First-principles data

tetragonal Ti$_2$La$_2$Sb$_2$O$_3$ (I4/mmm)
functional: DFT (r2SCAN)
average volume per atom: 19.6 A^3/atom

orthorhombic TlNO$_2$ (Amm2)
functional: HSE06+D3
average volume per atom: 18.6 A^3/atom

monoclinic P$_8$Cl (C2/m)
functional: r2SCAN+rVV10
average volume per atom: 21.0 A^3/atom

tetragonal spinel Cr$_2$CuO$_4$
functional: r2SCAN+U
average volume per atom: 10.2 A^3/atom
expt.: volume = 10.10 Å³/atom (293 K, diffraction)

Bi4Se3S3 (Pmn21)
functional: r2SCAN+rVV10
average volume per atom: 26.6 A^3/atom

trigonal Se$_2$Cl$_4$O$_3$ (P3)
functional: r2SCAN+D4
average volume per atom: 26.6 A^3/atom

tetragonal CdRh$_2$La$_2$H$_5$ (P4/mbm)
functional: r2SCAN+D4
average volume per atom: 13.6 A^3/atom

A15 V3Ge (Pm-3n)
functional: DFT (PBE)
average volume per atom: 13.5 A^3/atom
expt.: volume = 13.55 Å³/atom (diffraction)

orthorhombic BaB$_2$O$_3$F$_2$ (Pnc2)
functional: DFT (PBE)
average volume per atom: 11.1 A^3/atom

monoclinic VBiO$_4$ (Cm)
functional: DFT (PBE)
average volume per atom: 20.5 A^3/atom
expt.: VBiO4 (Pbcn): volume = 13.46 Å³/atom (diffraction)

ReOF5 (P-1)
functional: r2SCAN+rVV10
average volume per atom: 13.3 A^3/atom

tetragonal ZrMgN$_2$ (I4$_1$/amd)
functional: hybrid DFT (HSE06)
average volume per atom: 11.3 A^3/atom

orthorhombic RhVGe (Pnma)
functional: DFT (r2SCAN)
average volume per atom: 14.6 A^3/atom

orthorhombic ZnCuO$_2$ (Pmma)
functional: DFT (r2SCAN)
average volume per atom: 9.7 A^3/atom

hexagonal ZrC (P6$_3$/mmc)
functional: DFT (r2SCAN)
average volume per atom: 13.5 A^3/atom
expt.: ZrC (Fm-3m): volume = 12.98 Å³/atom (298 K, diffraction)

triclinic ScGa$_5$B$_6$O$_{18}$ (P$\bar{1}$)
functional: DFT (r2SCAN)
average volume per atom: 8.8 A^3/atom

monoclinic NbOBr$_2$Cl (C2)
functional: vdW-DF3-opt2
average volume per atom: 27.4 A^3/atom

monoclinic CoInCm$_2$O$_6$ (P2$_1$/c)
functional: DFT (r2SCAN)
average volume per atom: 12.1 A^3/atom

tetragonal Pt$_2$Y$_2$SbAs (P$\bar{4}$m2)
functional: DFT (PBE)
average volume per atom: 23.2 A^3/atom

RaFe2S4 (I422)
functional: DFT (r2SCAN)
average volume per atom: 26.0 A^3/atom

cubic Nb$_6$Zr$_2$C$_7$ (Fm$\bar{3}$m)
functional: DFT (r2SCAN)
average volume per atom: 12.4 A^3/atom

monoclinic MnLiAsO$_4$ (Pc)
functional: r2SCAN+U
average volume per atom: 13.1 A^3/atom

triclinic Fe$_5$Ba$_2$O$_{10}$ (P1)
functional: r2SCAN+U
average volume per atom: 14.3 A^3/atom

monoclinic Cu$_2$BiLaS$_4$ (Pc)
functional: DFT (PBE)
average volume per atom: 20.7 A^3/atom

K2NbVS4 (Pmma)
functional: r2SCAN+rVV10
average volume per atom: 19.6 A^3/atom

La4NpN5 (I4/mmm)
functional: DFT (r2SCAN)
average volume per atom: 17.9 A^3/atom

YPdGa2 (Cmcm)
functional: DFT (PBE)
average volume per atom: 18.7 A^3/atom

LiCa2Ag (Fm-3m)
functional: DFT (r2SCAN)
average volume per atom: 27.2 A^3/atom

TlMo6S8 (R-3)
functional: DFT (r2SCAN)
average volume per atom: 19.6 A^3/atom

orthorhombic FeO (Amm2)
functional: r2SCAN+U
average volume per atom: 17.6 A^3/atom
expt.: FeO (R-3m): volume = 10.07 Å³/atom (8 K, diffraction)

AuF3 (P6122)
functional: r2SCAN+rVV10
average volume per atom: 14.8 A^3/atom

YSc5Al2 (Amm2)
functional: DFT (PBE)
average volume per atom: 22.7 A^3/atom